Simulation summary

## monoclinic Al1 Ga1 S2 Se1 (Cm, monoclinic)
rVV10 results
remark: without LO-TO splitting
ω_max(Γ): 472 cm-1

## rhombohedral C1 Si3 (R3m, rhombohedral)
GFN1-xTB (tight binding) results
theoretical band gap: 0.0 eV

## Mo3Pb (Pm-3n)
GGA-PBEsol results
mean density of states in a window of roughly ±0.2 eV centred on EF: 0.644 states/eV per atom
Voigt–Reuss–Hill shear modulus: 91.22 GPa
polycrystalline Young's modulus (Hill): 240.8 GPa
elastic stiffness c11: 381.8 GPa
elastic stiffness c12: 143.2 GPa
elastic stiffness c44: 76.15 GPa

## La2Ag2O5 (C2/m), at 8 GPa
HSE results
mean density of states in a window of roughly ±0.2 eV centred on EF: 0.188 states/eV per atom

## Cu3Au-type Pt3Mg
HISS+SOC results
theoretical band gap: 0.0 eV

## tetragonal Al1 Ni1 Pt2 (P4/mmm, tetragonal)
r²SCAN results
volume: 14 Å^3/atom

## LuScAu2O6 (P2/m)
r²SCAN results
electron effective mass: 3.27 m_0

## trigonal C2 N4 Ti3 V3 (P3m1, trigonal)
MACE-MPA-0 (machine-learned potential) results
bulk elastic modulus: 278 GPa

## hexagonal Ag4 Cu1 In3 (P-6m2, hexagonal)
r²SCAN results
theoretical band gap: 0.0 eV

## rhombohedral Ga1 In1 O4 Zn1 (R3m, rhombohedral), +2% [0001] uniaxial strain
r²SCAN results
lowest q = 0 optical phonon frequency ν_opt (minus sign if imaginary): 89.22 cm-1
average lattice thermal conductivity at room temperature: 22.08 W m-1 K-1
300 K lattice thermal conductivity (LTC) transverse to the c axis: 24.74 W m-1 K-1
c-axis κ_lat at room temperature: 16.78 W m-1 K-1
isotopically pure lattice thermal conductivity κ_pure at room temperature, averaged over x, y and z: 22.55 W m-1 K-1

## cubic Mo1 N2 (Fd-3m, cubic)
sX-LDA results
theoretical band gap: 0.5 eV

## rhombohedral Al1 O4 Sc1 Zn1 (R3m, rhombohedral)
r2SCAN+rVV10 results
remark: doubtful: it includes the strain energy of another functional's geometry
ΔHf: -3.1 eV atom⁻¹

## tetragonal F4 K1 Mg1 Tl1 (I4mm, tetragonal)
r²SCAN results
reciprocal of the direction-averaged inverse hole effective mass: 1.112 m_0

## hexagonal Ru3 Ta4 (P6/mmm, hexagonal)
HSE12s+SOC results
theoretical band gap: 0.0 eV

## LaS2 (C2/m)
GGA-PBEsol results
lowest q = 0 optical phonon frequency ν_opt (minus sign if imaginary): 70.53 cm-1

## monoclinic Br2 Cs2 I4 Th1 (C2/m, monoclinic)
r²SCAN results
reciprocal of the direction-averaged inverse hole effective mass: 1.496 m_0
frequency of the highest optical mode at Γ in the computed cell: 190.6 cm-1
energy of mixing ΔE_mix (reference states: Cs2ThI6 and Cs2ThBr6, both in space group P-3m1): 1.442 meV per atom

## monoclinic Ga1 Se1 (Cm, monoclinic)
rVV10 results
volume: 26 Å^3/atom
expt.: Ga1 Se1 (P63/mmc): volume 24.13 Å³/atom (diffraction)

## Ti3Au (I4/mmm), on the lattice of Ti3Cu
r²SCAN results
mean nearest-neighbour (NN) spacing: 2.718 Å
mean Au-site bond distance (CN = 12): 2.803 Å

## orthorhombic Ge2 N4 Sn1 (Imma, orthorhombic)
r²SCAN results
cell parameter a: 6.002 Å
lattice parameter b: 6.043 Å
unit cell dimension c: 8.491 Å
mass density: 6.902 g/cc
mean nearest-neighbour (NN) spacing: 1.958 Å
d_min(N–first shell): 1.883 Å

## trigonal Hf1 O1 Ti1 (P3m1, trigonal)
r²SCAN results
mean density of states in a window of roughly ±0.2 eV centred on EF: 0.275 states/eV per atom
Fermi-surface average of vF: 5.265 10⁵ m/s

## tetragonal B2 Ge1 Mg1 N4 (I-42m, tetragonal), 16 GPa
GGA-PBEsol results
lowest q = 0 optical phonon frequency ν_opt (minus sign if imaginary): 326.4 cm-1
average high-frequency dielectric constant: 5.261
polarization-averaged long-wavelength refractive index: 2.294
Δn (ne − no): 0.099

## trigonal C3 Ta3 Ti2 W1 (P3m1, trigonal)
GGA-PBEsol results
cell parameter a: 3.051 Å
unit cell dimension c: 14.54 Å
mass density: 12.16 g/cc
mean nearest-neighbour (NN) spacing: 2.140 Å

## triclinic S1 Se2 Te3 Zr3 (P1, triclinic)
BEEF-vdW results
ΔHf: -1.1 eV atom⁻¹

## LaNiGe2 (R-3m)
GGA-PBEsol results
ρ(300 K): 18 μΩ·cm

## tetragonal Ba1 Na1 O6 Ti2 (P4/mmm, tetragonal)
SevenNet-0 (machine-learned potential) results
Voigt–Reuss–Hill shear modulus: 73.83 GPa
polycrystalline Young's modulus (Hill): 191.3 GPa
elastic stiffness c11: 258.8 GPa
elastic stiffness c12: 109.6 GPa
elastic stiffness c13: 100.8 GPa
elastic stiffness c33: 262.8 GPa

## CdAt2 (R-3m), at 1 GPa
HSE06+D3 results
theoretical band gap: 2.1 eV

## PbGe2 (I41/amd)
optPBE-vdW results
mean density of states in a window of roughly ±0.2 eV centred on EF: 0.232 states/eV per atom

## tetragonal Al1 Cu2 Ga1 Se4 (I-4, tetragonal), at the lattice parameters of Cu2GaAlS4
r²SCAN results
remark: without LO-TO splitting
ω_max(Γ): 431 cm-1

## orthorhombic C1 Mo2 (Pnnm, orthorhombic), at the lattice parameters of Nb2C
HSE results
mean density of states in a window of roughly ±0.2 eV centred on EF: 0.507 states/eV per atom

## orthorhombic I3 K1 Sr1 (Cmcm, orthorhombic)
r²SCAN results
cell parameter a: 4.744 Å
lattice parameter b: 15.52 Å
unit cell dimension c: 12.02 Å
mass density: 3.809 g/cc
mean nearest-neighbour (NN) spacing: 3.330 Å
mean nearest-neighbour (NN) distance of strontium for a coordination number of 6: 3.288 Å

## In5GaP5As (P3m1)
r²SCAN results
lowest q = 0 optical phonon frequency ν_opt (minus sign if imaginary): 33.73 cm-1

## cubic Ag3 Ge1 (Pm-3m, cubic)
DFT-LDA results
bulk elastic modulus: 123 GPa